Computed values

We ran HSE06 on YLaMg₄ in #216 and found that its density of states within about 0.2 eV of the Fermi level is 0.758 states/eV per atom.

We ran r²SCAN on Sc2SiAl in Pmma and found that its density of states within about 0.2 eV of the Fermi level is 0.708 states/eV per atom.

We ran LDA on Pd₇Ca in #225 and found that its density of states within about 0.2 eV of the Fermi level is 1.323 states/eV per atom.

When Zn₂Ni₆C in #225 is calculated with PBEsol, the density of states within about 0.2 eV of the Fermi level is 0.206 states/eV per atom, the shear modulus (Hill average) is 86.91 GPa, the Young's modulus (Hill average) is 229.4 GPa, the elastic constant C11 is 294.8 GPa, the elastic constant C12 is 170.6 GPa and the elastic constant C44 is 108.9 GPa.

We ran rev-vdW-DF2 on ScLaC in #59 and found that its density of states within about 0.2 eV of the Fermi level is 1.050 states/eV per atom.

When Ir2PdGa3 in P4/mmm (+3% shear strain between [100] and [001]) is calculated with HSE06, the density of states within about 0.2 eV of the Fermi level is 0.199 states/eV per atom, the energy relative to the unstrained cell is 2.685 meV/atom and the shear stress is 1.818 GPa.

We ran rVV10 on ordered TiCuIn₀.₅Ga₀.₅ in #187 and found that its density of states within about 0.2 eV of the Fermi level is 0.953 states/eV per atom.

We ran OFR2 on WNbCSn in #164 and found that its density of states within about 0.2 eV of the Fermi level is 0.564 states/eV per atom.

We ran r²SCAN on Co₃WTi₄ in #123 and found that its density of states within about 0.2 eV of the Fermi level is 0.893 states/eV per atom.

When ZrHf₂SeTe₅ in #156 (at 2 gigapascals) is calculated with SCAN+rVV10, the density of states within about 0.2 eV of the Fermi level is 0.233 states/eV per atom.

We ran r²SCAN on Ag₃Cu₃NbTa in #99 and found that its density of states within about 0.2 eV of the Fermi level is 0.354 states/eV per atom.

When Ni₂InSi₂ in #139 (keeping the MgNi₂Si₂ lattice) is calculated with PBEsol, the density of states within about 0.2 eV of the Fermi level is 0.525 states/eV per atom, the Drude plasma energy (mean over directions) is 6.633 eV, the Drude plasma energy (in the basal plane) is 6.662 eV, the Drude plasma energy (along c) is 6.573 eV, the resistivity times mean free path, ρλ (mean over directions) is 7.595 10⁻¹⁶ Ω m² and the resistivity times mean free path, ρλ (in the basal plane) is 7.421 10⁻¹⁶ Ω m².

We ran WC on dititanium nitride (Ti₂N) in #164 and found that its density of states within about 0.2 eV of the Fermi level is 1.076 states/eV per atom and its mean Fermi velocity is 2.119 10⁵ m/s.

We ran BEEF-vdW on InRu₂Y₃ in #123 and found that its density of states within about 0.2 eV of the Fermi level is 0.558 states/eV per atom, its shear modulus (Hill average) is 36.63 GPa, its Young's modulus (Hill average) is 95.64 GPa, its elastic constant C11 is 151.2 GPa, its elastic constant C12 is 53.54 GPa and its elastic constant C13 is 63.32 GPa.

When ThCr2Si2-type LaCo2P2 in I4/mmm (at 6 GPa) is calculated with PBEsol, the density of states within about 0.2 eV of the Fermi level is 0.738 states/eV per atom, the spin polarisation near the Fermi level is 39.23 % and the largest spin moment on one atom is 0.401 μB. When LaCo2P2 (tetragonal ThCr2Si2-type, I4/mmm) at ambient pressure is measured, the ordered moment is 0.44 μB (for Co, neutron powder diffraction).

We ran rVV10 on PtHfSSe₃ in #156 (at 3 gigapascals) and found that its density of states within about 0.2 eV of the Fermi level is 0.144 states/eV per atom.

We ran PBEsol on InNb₃ in #223 (at 3 gigapascals) and found that its density of states within about 0.2 eV of the Fermi level is 1.525 states/eV per atom.

We ran WC on ordered HfIn₀.₅Ga₀.₅ in #123 and found that its density of states within about 0.2 eV of the Fermi level is 0.668 states/eV per atom, its shear modulus (Hill average) is 55.92 GPa, its Young's modulus (Hill average) is 144.8 GPa, its elastic constant C11 is 195.1 GPa, its elastic constant C12 is 76.27 GPa and its elastic constant C13 is 82.28 GPa.

When WRu2Zn in Fm-3m is calculated with revTPSS, the density of states within about 0.2 eV of the Fermi level is 0.153 states/eV per atom and the mean Fermi velocity is 4.948 10⁵ m/s.

When Hf2MoRu in P4/mmm is calculated with PBEsol, the density of states within about 0.2 eV of the Fermi level is 0.970 states/eV per atom, the mean Fermi velocity is 4.632 10⁵ m/s, the shear modulus (Hill average) is 72.14 GPa, the Young's modulus (Hill average) is 192.4 GPa, the elastic constant C11 is 278.6 GPa and the elastic constant C12 is 166.7 GPa.

We ran HSE12s on FeV₂NbTi₂ in #12 ((100)-plane biaxial strain: -4.5%) and found that its density of states within about 0.2 eV of the Fermi level is 0.514 states/eV per atom, its energy relative to the unstrained cell is 62.14 meV/atom and its mean in-plane stress, positive in tension is -15.73 GPa.

When AlPtMo₆ in #200 is calculated with WC, the density of states within about 0.2 eV of the Fermi level is 0.652 states/eV per atom.

We ran MN12-SX on Al₃Rh₅ in #65 and found that its density of states within about 0.2 eV of the Fermi level is 0.274 states/eV per atom.

When RhNaF₆ in #148 ((0001)-plane biaxial strain: -2.4%) is calculated with r2SCAN+D3(BJ), the density of states within about 0.2 eV of the Fermi level is 0.670 states/eV per atom, the spin polarisation near the Fermi level is -100 %, the largest spin moment on one atom is 1.095 μB, the energy relative to the unstrained cell is 1.235 meV/atom and the mean in-plane stress, positive in tension is -0.743 GPa.